Simulation summary

## ZrNbP (space group Pnma)
r2SCAN results
average volume per atom: 17.1 Å³ per atom
observed: volume = 17.08 Å³/atom (diffraction)

## hexagonal Zr5Sb3 (space group P6_3/mcm, No. 193)
PBE results
mass per unit volume: 7.53 g/cm3
E_compound − E_competing phases: 9 meV per atom
cohesive energy E_c: 5.56 eV atom⁻¹
DOS at the Fermi level: 1.27 per eV per atom